Task: estimate the PBEsol result for Al3 As5 Ga1 Sc1 (space group Imm2).
Answer: mean atomic volume 23.8 Å^3/atom

Task: estimate the r2SCAN result for Ga1 Ru3 (space group Fm-3m).
Answer: mean atomic volume 14.0 Å^3/atom

Q: What does TM give for In2AlP2As (space group P3m1) (-3% biaxial strain in the (0001) plane)?
A: The mean atomic volume is 23.4 Å^3/atom.

Q: What does r2SCAN give for HP-Bi$_{2}$O$_{3}$ (space group P31c) ((0001) plane strained biaxially by +0.8%)?
A: The mean atomic volume is 16.3 Å^3/atom.
As measured, unstrained Bi2O3 (P-421c) has a volume of 16.91 Å³/atom (diffraction).